Formula  Space group  experiment  Functional  Volume [Å³ per atom]
monoclinic Cr1 O6 Os1 Sr2  No. 11  -  r2SCAN+U  11.9
triclinic Mo1 Na1 O6 Si2  No. 2  -  r2SCAN  10.9
AgRuTaO5  Pc  -  r2SCAN  11.9
monoclinic B1 S3 Se1 V1  No. 12  -  r2SCAN+rVV10  18.5
triclinic Ni2 O6 Si1 Ti1  No. 2  -  r2SCAN+U  10.2
orthorhombic Cu3 N3 Nb2 S1  No. 63  -  r2SCAN+rVV10  11.6
tetragonal Nb4 Si1  No. 125  -  r2SCAN  17.2
NiFe2SiO6  Cmcm  -  r2SCAN+U  10.2
triclinic Ir1 O5 Y2  No. 2  -  r2SCAN  12.7
triclinic B1 Ga6  No. 2  -  r2SCAN  17.8
monoclinic Bi5 In2 Ni3  No. 12  -  r2SCAN+rVV10  23.8
monoclinic Fe1 N4 Sr3 Y1  No. 11  -  r2SCAN  18.1
ZnSnP2  P-42c  -  r2SCAN  22.6
triclinic ordered Ga0.5Al1.5O3  No. 2  -  HSE06  9.6
MgTe  P42/mnm  MgTe (P63mc): volume 32.42 Å³/atom (diffraction)  r2SCAN+rVV10  34.8
CoMnO2(BO3)  P21/c  -  r2SCAN+U  8.7
trigonal Ba1 F6 Mg1 V1  No. 162  -  r2SCAN+U  15.5
monoclinic (CH3F)2(Cl2)  No. 12  -  rev-vdW-DF2  13.4
triclinic Fe3 H2 N3  No. 1  -  r2SCAN  10.0
monoclinic Cu1 La2 O5 Y1  No. 11  -  r2SCAN  16.1
CsCl-type HfOs  -  volume 16.99 Å³/atom (diffraction)  r2SCAN+rVV10  16.9
tetragonal N4 Ni1 W1 Zr1  No. 140  -  r2SCAN  11.2
UIr2  P63/mmc  UIr2 (Fd-3m): volume 17.64 Å³/atom (diffraction)  r2SCAN  17.9
monoclinic N1 Se4 Sr1 V3  No. 6  -  r2SCAN  20.9